Computed values

PBE run on cubic LiNiSi2 [Fm-3m] finished: formation energy = -0.16 eV/atom
r2SCAN+rVV10 run on Gd7FeI12 [R-3] finished: density = 6.10 g/cm³, cohesive energy = 3.99 eV/atom
r2SCAN+rVV10 run on orthorhombic AgCuS [Cmcm] finished: density = 6.35 g/cm³, energy above competing phases = 35 meV/atom, cohesive energy = 3.62 eV/atom [measured: density = 6.194 g/cm³ (stromeyerite, X-ray density)]
r2SCAN run on monoclinic Li2ReO3 [C2/m] finished: volume = 8.7 Å³/atom [measured: Li2ReO3 (R3c): volume = 8.79 Å³/atom (diffraction)]
r2SCAN run on KBrO3 [R3m] finished: volume = 16.9 Å³/atom [measured: volume = 16.95 Å³/atom (diffraction)]
r2SCAN run on Sr5PdCd2 [Fmmm] finished: theoretical band gap = 0.00 eV
r2SCAN run on cubic ThMn2 [Fd-3m] finished: lead of the lowest order, collinear or not, over parallel spins = 165 meV per magnetic atom
r2SCAN+U run on monoclinic BeFeCl5 [C2/c] finished: largest atomic moment = 4.04 μB, magnetisation = 0.00 T, lead of parallel spins over the best other order = -48 meV per magnetic atom
HSE06 run on triclinic Y(OH)2F [P-1] finished: theoretical band gap = 7.02 eV
r2SCANh run on B4 MgS finished: formation energy = -1.68 eV/atom [measured: MgS (niningerite, Fm-3m): formation enthalpy = -345.7 kJ/mol, or -1.791 eV/atom (298.15 K)]
r2SCAN run on monoclinic KSc(SO4)2 [C2/m] finished: formation energy = -2.21 eV/atom
the learned potential PET-OMATPES, at its own relaxed structure and not DFT's run on CaCoO2 [Pna21] finished: volume in a learned potential, at its own relaxed structure = 13.84 Å³ per atom, formation energy in a learned potential, at its own relaxed structures = -2.047 eV per atom, energy above rivals in a learned potential, at its own relaxed structures = 136 meV per atom
r2SCAN run on monoclinic CaLuRh2In2 [P21/m] finished: bulk modulus = 92 GPa
r2SCAN+rVV10 run on cubic ordered Cs0.5Rb0.5TcI3 [Fm-3m] finished: volume = 39.8 Å³/atom
r2SCAN+rVV10 run on triclinic ScPS4 [P-1] finished: density = 2.57 g/cm³, energy above competing phases = -49 meV/atom, cohesive energy = 4.44 eV/atom
r2SCAN run on NaCdTl [Cmcm] finished: formation energy = -0.10 eV/atom
r2SCAN run on rhombohedral ordered Rb0.75Li0.25SbO3 [R3] finished: volume = 16.5 Å³/atom
r2SCAN+U+rVV10 run on orthorhombic Mn11ZrSi16O48 [C222] (remark: the magnetic order is undecided) finished: magnetic moment = 0.64 μB/atom
r2SCAN run on cubic Fe3As [Fm-3m] finished: volume = 12.1 Å³/atom
r2SCAN+rVV10 run on cubic GdMgAg2 [Fm-3m] finished: shear modulus = 14 GPa, Young's modulus = 38 GPa
r2SCAN+rVV10 run on hexagonal ordered Hg1.5Zn0.5TeCl2 [P63mc] finished: magnetic moment = 0.00 μB/atom
r2SCAN run on hexagonal Mo2P3 [P-6m2] finished: formation energy = -0.61 eV/atom
r2SCAN run on antiperovskite Fe3SnN finished: density = 8.32 g/cm³, energy above competing phases = 149 meV/atom, cohesive energy = 4.33 eV/atom, states at Fermi level = 0.58 per eV per atom
r2SCAN run on monoclinic Mn3FeSi6 [P2] finished: volume = 12.6 Å³/atom